Within PET-MAD-S 1.6 (machine-learned potential), orthorhombic Cu2CdSiTe4 [Aem2, No. 39] is found to have a Hill shear modulus of 17.45 GPa, a Young's modulus E in the Hill approximation of 46.80 GPa, a Poisson's ratio (Voigt–Reuss–Hill average) of 0.341, an aggregate compressional wave velocity V_P of 3.564 km s⁻¹, a shear sound speed (polycrystalline) of 1.750 km s⁻¹ and a Debye temperature (elastic) of 191.9 K. trigonal cesium lithium chromium bromide (Cs2LiCrBr6) [P-3m1, No. 164] (120° spiral magnetic order) was studied in LDA+U, where its total magnetic moment per atom equals 0.0 Bohr magnetons per atom. Within DFT (PBEsol), cubic Pu-Co compound PuCo2 [Fd-3m, No. 227] (remark: doubtful) is found to have a near-Fermi-level density of states (DOS, window half-width ≈ 0.2 eV) of 2.336 states/eV per atom, a spin polarization around the Fermi energy of 73.02 % and a highest spin magnetic moment among all atomic sites of 4.477 μB. Within DFT (r2SCAN), Mg2CdZnS4 [P3m1] (+2.4% biaxial strain in the (0001) plane) is found to have a theoretical band gap E_g of 2.5 eV. Within SCAN, rhombohedral MgZnSSe [R3m, No. 160] ((10-10) biaxial strain, ε = +2%) is found to have a strain energy of 5.279 meV per atom and an average in-plane stress (tensile positive) of 1.996 GPa. triclinic Fe2Si8As3P5 [P1, No. 1] (P1 ordering, 53% unlike pairs) was studied in HSEsol (remark: doubtful: it includes the strain energy of another functional's geometry), where its total energy with respect to the P1 configuration with 58% unlike-atom pairs equals -5.450 meV per atom. Within DFT (LDA), tetragonal NbPSe [P4/nmm, No. 129] is found to have a near-Fermi-level density of states (DOS, window half-width ≈ 0.2 eV) of 0.545 states/eV per atom. Ni2CuAl6 [Immm] was studied in DFT (r2SCAN), where its near-Fermi-level density of states (DOS, window half-width ≈ 0.2 eV) equals 0.365 states/eV per atom. monoclinic Ta-Mo compound TaMo [C2/m, No. 12] was studied in DFT (PBEsol), where its near-Fermi-level density of states (DOS, window half-width ≈ 0.2 eV) equals 0.610 states/eV per atom, its Hill shear modulus equals 98.41 GPa, its Young's modulus E in the Hill approximation equals 260.3 GPa, its Poisson's ratio (Voigt–Reuss–Hill average) equals 0.323, its aggregate compressional wave velocity V_P equals 5.174 km s⁻¹ and its shear sound speed (polycrystalline) equals 2.647 km s⁻¹. Heusler LuNi2Sn [Fm-3m, No. 225] was studied in DFT (r2SCAN), where its average volume per atom equals 16 Å³ per atom. In experiments on LuNi2Sn (Fm-3m), the volume is 15.97 Å³/atom (diffraction). Within SOGGA11-X, monoclinic RbUO3Cl [P2_1/m, No. 11] (+3% axial strain in the [100] direction) is found to have a theoretical band gap E_g of 6.2 eV. Bi2YInO6 [Pc] (+2.4% biaxial strain in the (001) plane) was studied in DFT (PBEsol), where its electron band mass equals 0.68 m_e.